Computed values

compound  space group  system  theory  remark  result  measured
Ir2NiSn  P4/mmm  -  HISS  without LO-TO splitting  highest-frequency Γ mode without LO–TO splitting 244 cm⁻¹  -
AgCdS4Sb  #82  on the lattice of AgCdPS4  GGA-PBEsol  -  calculated smallest valence-to-conduction band gap at the same k-point 0.840 eV  -
Y2Ge3Si2  C2/m  -  r2SCAN+rVV10  -  formation energy from the elements -0.48 eV/atom  -
Cl4Li2Mg  #65  on the lattice of Li2MgBr4  TM  -  me* 0.43 m_e  -
AlGeO5Y  #55  +2.25% shear strain between [100] and [001]  r²SCAN  -  me* 0.49 m_e  -
Au6Pd  #166  -  r²SCAN  -  mean density of states in a window of roughly ±0.2 eV centred on EF 0.282 states/eV per atom  -
AlCrF6  #225  -  LDA+U  -  largest single-site spin moment (m_max) 2.781 μB  -
VPt  P4/mmm  -  HSE  -  C13 145.6 GPa; C33 495.8 GPa; C44 166.1 GPa; polycrystalline Poisson's ratio ν (Hill average) 0.257; longitudinal wave velocity of the polycrystalline aggregate 5.753 km/s; shear sound speed (polycrystalline) 3.289 km/s  -
Ca4Se3  R-3m  -  PET-OMAD-S (machine-learned potential)  -  cell volume per atom 28.1 Å³/atom  -
FO4PW  #15  -  PET-OMat-S (machine-learned potential)  -  bulk modulus K 54 GPa  -
AsFe2Mn4Pb  #115  -  r²SCAN  -  net magnetic moment μ 2.01 μB per atom  -
Hg4S3Te  #6  -  GGA-PBEsol  -  formation energy from the elements -0.16 eV/atom  -
Co3Pt2Si5  C2/m  -  GGA-PBEsol  -  cell volume per atom 12.3 Å³/atom  -
Br2Cl4Hf3  #156  -2.25% biaxial strain in the (0001) plane  r2SCAN+D3(BJ)  -  mh* (harmonic average over directions) 0.556 m_e; mean in-plane normal stress in the tension-positive convention -4.492 GPa  -
CaF4In2  #139  -  rev-vdW-DF2  -  calculated VBM–CBM gap 1.52 eV  -
Bi2EuMg  #139  -  SevenNet-0 (machine-learned potential)  -  cell volume per atom 30.7 Å³/atom  -
AlMo8NiTi2  #2  -  PET-OMat-S (machine-learned potential)  -  lowest zone-centre optic mode frequency (negative when imaginary) 89.25 cm⁻¹  -
C6CrSi4Zr  #25  -2% uniaxial strain along [001]  r²SCAN  -  length of lattice vector a 3.178 Å; b 3.187 Å; c 13.42 Å; crystal density 4.002 g cm⁻³; average nearest-neighbor distance 1.919 Å; smallest first-neighbour distance of chromium 1.904 Å  -
cubic NaNbO3  -  -  r2SCAN+D3(BJ)  -  cell volume per atom 12.2 Å³/atom  volume 12.24 Å³/atom (diffraction)
Mg2MoO5  #63  -  GGA-PBEsol  -  median photon energy hν for optical transitions 5.009 eV  -
Al3Fe2Hf3Rh  #189  -  optPBE-vdW  -  formation energy from the elements -0.57 eV/atom  -
Au4PdY  #216  -  r²SCAN  -  crystal density 14.26 g cm⁻³; average nearest-neighbor distance 2.875 Å; length of lattice vector a 7.708 Å; shortest interatomic distance involving Au 2.714 Å  -
Co3Ni2Pt  #10  -  r²SCAN  -  mean density of states in a window of roughly ±0.2 eV centred on EF 0.734 states/eV per atom; spin polarization P close to the Fermi level -61.02 %; arithmetic mean of the Voigt and Reuss shear moduli 88.76 GPa; Young's modulus (Voigt–Reuss–Hill average) 234.9 GPa; largest single-site spin moment (m_max) 2.058 μB; polycrystalline Poisson's ratio ν (Hill average) 0.323  -
Cd3S4Se4Zn5  #156  at 4 GPa  HSE  -  ΔV/V -5.638 %  -